{"compound": "intermetallic MgSc2Zn", "space_group": "#123", "system": "neutral Sc on the Zn site, 32-atom host supercell, chemical potentials taken from the elemental phases", "method": "hybrid DFT (HSE06)", "remark": "doubtful: it includes the strain energy of another functional's geometry", "formation energy [eV]": 1.49}
{"compound": "Pd2AgSb", "system": "(110) film, about 9 Å thick (on the ordered crystal's own axes), with Li for the outermost Ag", "method": "hybrid DFT (HSE06)", "work function [eV]": 4.20}
{"compound": "V4O2HF7", "space_group": "#1", "method": "DFT-PBEsol", "remark": "doubtful: two programs disagree under PBEsol", "electron effective mass [m_e]": 4.07}
{"compound": "barium strontium indium oxide Ba2SrInO", "space_group": "#123", "method": "DFT (r2SCAN)", "density of states within about 0.4 eV of the Fermi level [states/eV per atom]": 0.599}
{"compound": "barium magnesium silver germanide BaMgAgGe2", "space_group": "#119", "method": "DFT-PBEsol", "density of states within about 0.4 eV of the Fermi level [states/eV per atom]": 0.271}
{"compound": "β-OsP4", "space_group": "P-1", "method": "DFT-PBEsol", "theoretical smallest direct gap [eV]": 1.369, "measured": "band gap 0.6 eV (h, triclinic, powder, 450 to 500 K, thermal gap, twice the resistivity activation energy, resistivity vs temperature)"}
{"compound": "RuSeTe(0 0 1) surface", "space_group": "#198", "system": "9.2 Å slab", "method": "hybrid DFT (HSE06)", "theoretical smallest direct gap [eV]": 1.300}
{"compound": "cesium potassium cadmium fluoride Cs2KCdF6", "space_group": "#12", "system": "neutral O at an interstitial site, simulation box of 30 atoms", "method": "HSE03", "density of states within about 0.4 eV of the Fermi level [states/eV per atom]": 0.490}
{"compound": "Cs2AgBiI2Br4", "space_group": "I4/mmm", "method": "DFT (r2SCAN)", "hole mass (harmonic mean over directions) [m_e]": 0.339}
{"compound": "AuCoF6", "space_group": "P-1", "system": "sheet, 3 layers", "method": "hybrid DFT (HSE06)", "ionization potential [eV]": 10.21}
{"compound": "calcium palladium platinum germanide CaPdPtGe2", "space_group": "#119", "system": "neutral missing Pt atom, simulation box of 25 atoms", "method": "hybrid DFT (HSE06)", "density of states within about 0.4 eV of the Fermi level [states/eV per atom]": 0.392}
{"compound": "intermetallic LaRh2CoGa4", "space_group": "#166", "system": "neutral missing Rh atom, simulation box of 32 atoms", "method": "hybrid DFT (HSE06)", "density of states within about 0.4 eV of the Fermi level [states/eV per atom]": 0.313}
{"compound": "SnZr2MoS8", "space_group": "C2/m", "system": "neutral Sn-on-S antisite (next to 1 Sn and 2 Zr), 24-atom cell", "method": "DFT (r2SCAN)", "density of states within about 0.4 eV of the Fermi level [states/eV per atom]": 0.266}
{"compound": "strontium lead telluride SrPb2Te3", "space_group": "#12", "method": "HSE12s", "theoretical band gap [eV]": 1.70}
{"compound": "YScAsTe(11-20) surface", "space_group": "#160", "system": "8.0 Å slab", "method": "DFT (LDA)", "density of states within about 0.2 eV of the Fermi level [states/eV per atom]": 0.578}
{"compound": "kagome-staircase nickel orthovanadate", "method": "hybrid DFT (HSE06)", "theoretical widest gap near the Fermi level [eV]": 3.679, "theoretical gap between filled and empty levels [eV]": 3.679, "largest spin moment on one atom [μB]": 1.734, "measured": "band gap 2.29 eV (Kagome staircase, single crystal, 300 K, optical absorption), ordered moment 2.4 μB (single crystal, for Ni, 0.1 K, single-crystal neutron diffraction)"}
{"compound": "intermetallic ScV4Ru5(1 1 0) surface", "space_group": "#123", "system": "8.5 Å slab", "method": "DFT-PBEsol", "density of states within about 0.2 eV of the Fermi level [states/eV per atom]": 0.891}
{"compound": "magnesium yttrium scandium selenide MgY3Sc3Se8", "space_group": "#166", "method": "DFT-PBEsol", "density of states within about 0.4 eV of the Fermi level [states/eV per atom]": 0.306}
{"compound": "Nb4BSi(1 0 1) surface", "space_group": "#124", "system": "7.6 Å slab", "method": "DFT-PBEsol", "surface energy [J/m2]": 2.92}
{"compound": "Y3Ru3Ga8", "space_group": "C2/m", "system": "Cu substituting for Ru (4-fold site), 1 in 6", "method": "r²SCAN+rVV10", "substitution energy [eV]": 0.18}
{"compound": "tantalum niobium vanadium sulfide TaNb2VS10", "space_group": "#6", "method": "HSE06+D3", "density [g/cm³]": 3.135, "mean distance to the nearest neighbour [Å]": 2.202, "lattice constant a [Å]": 6.157, "lattice constant b [Å]": 4.463, "lattice constant c [Å]": 14.23, "β of the conventional cell [°]": 90.31}
{"compound": "MoRu", "space_group": "C2", "system": "(100) surface, 14.0 Å film", "method": "vdW-DF-cx", "remark": "doubtful: it includes the strain energy of another functional's geometry", "surface energy [J/m2]": 3.36}
{"compound": "HfGa2-type TiAl2", "method": "mBEEF", "density of states within about 0.4 eV of the Fermi level [states/eV per atom]": 0.423}
{"compound": "In6Ga2As5Sb3", "space_group": "#6", "system": "Sn dopant on an As site (site 3 of 5), site fraction 1/10", "method": "MACE-MPA-0 (machine-learned potential)", "substitution energy [eV]": 0.63}